Task: estimate the HSE06@PBE result for the 2H-SiC (10-10) surface (13.3 Å layer with hydrogen surface passivation).
Answer: calculated smallest direct gap 3.976 eV
Experiment gives bulk SiC (3C, F-43m) a smallest direct gap of 6.0 eV (298 K).

Task: estimate the DFT (r2SCAN) result for a neutral Sb-on-Al antisite (site 2 of 2) in monoclinic GaAl4Sb5 (Cm) (50-atom supercell, referenced to the pure elements).
Answer: formation energy 2.02 eV

Q: What does DFT (PBEsol) give for the AlB2-type LuB2 (11-20) surface (t_film = 9.6 Å) (remark: doubtful)?
A: The density of states within about 0.2 eV of the Fermi level is 0.409 states/eV per atom.

Task: estimate the PET-OMat-S (machine-learned potential) result for CoPt3Si4 (Pm).
Answer: volume 14.4 Å³/atom

Task: estimate the MACE-MPA-0 (machine-learned potential) result for cubic TaNb (Pm-3m).
Answer: volume 18.3 Å³/atom

Task: estimate the PBE+rVV10L result for the (10-10) surface of wurtzite ZnO (P63mc) (8.4 Å film).
Answer: ionization energy 5.80 eV
In the lab, it shows an ionisation energy of 8 eV ((10-10) face).

Q: What does DFT (PBEsol) give for the rhombohedral RuNiAl4 (11-20) surface (R-3m) (t_film = 4.0 Å)?
A: The mean distance to the nearest neighbour is 2.385 Å, the distance between the film's outermost nuclei is 2.202 Å and the shortest distance between two atoms is 2.367 Å.

Task: estimate the PBE+D3(BJ) result for TaWSe4 (Cm).
Answer: density of states within about 0.2 eV of the Fermi level 0.490 states/eV per atom

Task: estimate the DFT (PBEsol) result for Cr substituting for W in a sheet of WSSe (25% Cr) (remark: doubtful).
Answer: ionization energy 5.13 eV

Task: estimate the DFT (PBE) result for a neutral vacancy on the Te sublattice in trigonal Sn3SeTe2 (P-3m1) (24-atom supercell, referenced to the pure elements) (remark: doubtful: it includes the strain energy of another functional's geometry).
Answer: formation energy 1.67 eV

Q: What does DFT (r2SCAN) give for a neutral vacancy on the O sublattice (2-fold site) in orthorhombic CuTaO3 (Cmcm) (30-atom supercell, referenced to the pure elements) (remark: doubtful: it relaxed to a cell whose proportions differ from the given one's by over 8%)?
A: The formation energy is 5.65 eV.

Q: What does DFT (LDA) give for the fluorite-type CoSi2 (111) surface (Fm-3m) (t_film = 9.2 Å)?
A: The work function is 5.38 eV.
Experimentally, CoSi2 (Fm-3m) has a work function of 4.4 eV (approximate mid-value of reported values).

Q: What does optB88-vdW give for the tetragonal In3GaBi4 (001) surface (I-42m) (t_film = 4.9 Å)?
A: The work function is 4.54 eV.

Q: What does SevenNet-l3i5 (machine-learned potential) give for Y substituting for Zr in anatase-type ZrO2 (I41/amd) (1 in 10)?
A: The substitution energy is 1.91 eV.

Q: What does DFT (PBE) give for N replacing C in Ta3AlC2 MAX phase (substituted fraction x = 1/16)?
A: The density of states within about 0.4 eV of the Fermi level is 0.215 states/eV per atom.

Task: estimate the SevenNet-l3i5 (machine-learned potential) result for rhombohedral MgZnSnGeO6 (R3).
Answer: shear modulus (Hill average) 57.55 GPa, Young's modulus (Hill average) 151.1 GPa, elastic constant C11 278.7 GPa, elastic constant C12 121.7 GPa, elastic constant C13 61.63 GPa and elastic constant C33 197.5 GPa